First-principles data

Task: estimate the mBJ result for wurtzite ZnS [P6<sub>3</sub>mc] (pressurized to 10 GPa).
Answer: calculated smallest direct gap 4.271 eV
In experiments on ZnS (2H, P63mc) at ambient pressure, the band gap is 3.91 eV (2 K, gap at Gamma).

Task: estimate the GGA-PBEsol result for tetragonal CdZnSe<sub>2</sub> [P-4m2] ([001] axis strained uniaxially by -2%).
Answer: shear modulus (Hill average) 20.39 GPa, Young's modulus (Hill average) 54.90 GPa, elastic constant C11 91.91 GPa, elastic constant C12 34.60 GPa and elastic constant C13 52.07 GPa

Q: What does HSE06@PBE give for B1 CsBr?
A: The calculated smallest direct gap is 5.557 eV.
When CsBr (Pm-3m) is measured, the band gap is 7.3 eV.

Task: estimate the GGA-PBEsol result for half-Heusler HfNiSn (pressurized to 12 GPa).
Answer: lattice constant a 5.890 Å, density 11.57 g/cm³, mean distance to the nearest neighbour 2.550 Å, shortest distance from Hf to its first shell of neighbours 2.550 Å, longest distance from Hf to its first shell of neighbours 2.550 Å and change in volume -6.999 %
When HfNiSn (AgAsMg type, F-43m) at ambient pressure is measured, the density is 10.5 g/cm³ (powder, X-ray density). When HfNiSn (half-Heusler, F-43m) at ambient pressure is measured, a = 6.08 Å (synchrotron powder XRD).